[rSCAN] AuSn4 (Ccce), +2.4% uniaxial strain along [001]: theoretical Eg = 0.00 eV
[LDA] monoclinic PbCdSn2S4 (C2/m, #12), -2.25% biaxial strain in the (100) plane, other dimensions held (remark: doubtful: the gap is so narrow that the bands may be crossed or inverted): theoretical Eg = 0.12 eV
[HSE06] orthorhombic ScBSb2 (Pmma, #51): theoretical Eg = 0.00 eV
[PBEsol] rhombohedral La4Ti3O12 (R-3, #148): theoretical Eg = 2.94 eV; vs observed: band gap 3.95 eV (powder, diffuse reflectance onset)